Task: estimate the HSE06+D3 result for C34H44 (space group P-1) (at 1.5 GPa).
Answer: lattice constant a 5.183 Å, lattice constant b 8.169 Å, lattice constant c 14.44 Å, density 1.284 g/cm³, mean distance to the nearest neighbour 1.127 Å and shortest distance from H to its first shell of neighbours 1.078 Å
In experiments on C34H44 (P-1), a = 5.392, b = 8.66, c = 15.19 Å (single crystal, 223.2 K, single-crystal X-ray diffraction, on the paper's own axes).

Q: What does HSE06+D3 give for 2H β-GaSe (under uniaxial strain of -1% in the [11-20] direction)?
A: The lattice constant a is 3.758 Å, the lattice constant c is 16.46 Å, the density is 4.937 g/cm³, the mean distance to the nearest neighbour is 2.450 Å, the shortest distance from Se to its first shell of neighbours is 2.452 Å and the longest distance from Se to its first shell of neighbours is 2.459 Å.
In the lab, unstrained GaSe (hexagonal, P63/mmc) shows a = 3.755, c = 15.94 Å and a density of 5.03 g/cm³.

Task: estimate the DFT (r2SCAN) result for W3Mo2N5 (space group Cm) ((001) in-plane biaxial strain of +0.5%).
Answer: lattice constant a 12.57 Å, lattice constant b 2.879 Å, lattice constant c 5.711 Å, density 13.16 g/cm³, mean distance to the nearest neighbour 2.166 Å and shortest distance from N to its first shell of neighbours 2.141 Å

Task: estimate the DFT (r2SCAN) result for Ge6Se5Te (space group C2/m).
Answer: lattice constant a 17.64 Å, lattice constant b 3.983 Å, lattice constant c 8.287 Å, density 5.604 g/cm³, mean distance to the nearest neighbour 2.680 Å and β of the conventional cell 102.8 °